Benchmark for hexagonal close-packed Tm

Young's modulus. Calculations give 76.9 GPa with optB88-vdW, 80.9 GPa with revPBE+D3, 69.7 GPa with BLYP, 70.3 GPa with vdW-DF2, 83.4 GPa with LAK, 79.8 GPa with AM05, 78.2 GPa with rev-vdW-DF2, 70.4 GPa with RPBE, 79.8 GPa with vdW-DF-cx, 75.3 GPa with PBE, 79.5 GPa with LDA, 81.7 GPa with MS2, 80.5 GPa with PBEsol and 80.2 GPa with r²SCAN. Experiment gives 74 GPa (hexagonal), 73.9 GPa (hcp) and 75.5 GPa (hcp).

C12. Calculations give 27.4 GPa with PBE, 27.9 GPa with rev-vdW-DF2, 28.2 GPa with optB88-vdW, 26.4 GPa with revPBE, 27.7 GPa with PBE+D3, 32.3 GPa with r²SCAN, 27.5 GPa with PBEsol, 34 GPa with LAK, 27.1 GPa with AM05, 28.2 GPa with vdW-DF2, 24.7 GPa with LDA, 28 GPa with revTPSS, 29.5 GPa with rVV10 and 29.8 GPa with OFR2. In the lab it is 33.5 GPa (ultrasonic velocities at room temperature).

Band gap. Calculations give 0.00 eV with PBEsol and 0.00 eV with LDA. Experiment gives 0 eV (a metal, no gap).

Debye temperature. Calculations give 198 K with PBE+D3, 197 K with AM05, 195 K with vdW-DF3-opt2, 197 K with vdW-DF-cx, 200 K with r2SCAN+D4, 193 K with PBE, 205 K with LAK, 193 K with rVV10, 194 K with BEEF-vdW, 193 K with optB88-vdW, 186 K with vdW-DF2, 197 K with PBEsol, 194 K with LDA and 200 K with r²SCAN. Experiment gives 200 K.

C33. Calculations give 91.3 GPa with PBE, 88.2 GPa with vdW-DF2, 86.6 GPa with revPBE, 97.3 GPa with PBEsol, 96.3 GPa with AM05, 94.6 GPa with BEEF-vdW, 78.1 GPa with B3LYP, 97 GPa with revPBE+D3, 86.4 GPa with BLYP, 96.5 GPa with optB86b-vdW, 97.1 GPa with vdW-DF3-opt2, 95.3 GPa with optB88-vdW, 90 GPa with r²SCAN and 104 GPa with LDA. Experiment gives 81.5 GPa (ultrasonic velocities at room temperature).

Poisson's ratio. Calculations give 0.229 with optB86b-vdW, 0.23 with rev-vdW-DF2, 0.22 with PBE+D3, 0.222 with revPBE, 0.213 with revPBE+D3, 0.223 with PBEsol, 0.221 with OFR2, 0.217 with MS2, 0.236 with LDA, 0.208 with r²SCAN, 0.224 with PBE, 0.219 with revTPSS, 0.235 with optB88-vdW and 0.232 with BEEF-vdW. Measurements give 0.213 (polycrystal, 295 K) and 0.217 (hcp).

Density. Calculations give 9.945 g/cm³ with LDA, 9.27 g/cm³ with r2SCAN+rVV10, 9.08 g/cm³ with PBEsol and 9.18 g/cm³ with r²SCAN. Experiment gives 9.31 g/cm³ (hexagonal, 298 K), 9.32 g/cm³ (hcp, 298 K), 9.33 g/cm³ (hexagonal, 293 K) and 9321 kg/m³, or 9.321 g/cm³ (hcp, 297 K).

Longitudinal speed of sound. Calculations give 3.08 km/s with revPBE+D3, 3.08 km/s with vdW-DF-cx, 3.08 km/s with vdW-DF3-opt2, 3.06 km/s with vdW-DF2, 3.13 km/s with r2SCAN+D4, 3.1 km/s with BEEF-vdW, 3.08 km/s with optB86b-vdW, 3 km/s with LDA, 3.07 km/s with PBEsol, 3.11 km/s with rVV10, 3.07 km/s with optB88-vdW, 3.13 km/s with r²SCAN, 3.06 km/s with PBE and 3.07 km/s with AM05. In the lab it is 3.02 km/s.

Transverse speed of sound. Calculations give 1.86 km/s with OFR2, 1.77 km/s with BLYP, 1.84 km/s with AM05, 1.82 km/s with vdW-DF3-opt2, 1.86 km/s with revPBE+D3, 1.82 km/s with PBE, 1.86 km/s with revTPSS, 1.83 km/s with rVV10, 1.77 km/s with LDA, 1.9 km/s with r2SCAN+D4, 1.9 km/s with r²SCAN, 1.85 km/s with PBE+D3, 1.84 km/s with PBEsol and 1.81 km/s with revPBE. In the lab it is 1.809 km/s (293 K) and 1.77 km/s.

C44. Calculations give 31.5 GPa with AM05, 31.6 GPa with OFR2, 26.5 GPa with B3LYP, 31.8 GPa with PBEsol, 30.3 GPa with optB88-vdW, 27.4 GPa with vdW-DF2, 32.2 GPa with revPBE+D3, 31.8 GPa with LDA, 33 GPa with r²SCAN, 32.1 GPa with revTPSS, 32.4 GPa with MS2, 29.9 GPa with PBE, 31.4 GPa with vdW-DF-cx and 27.8 GPa with RPBE. Measurements give 28.2 GPa (ultrasonic velocities at room temperature).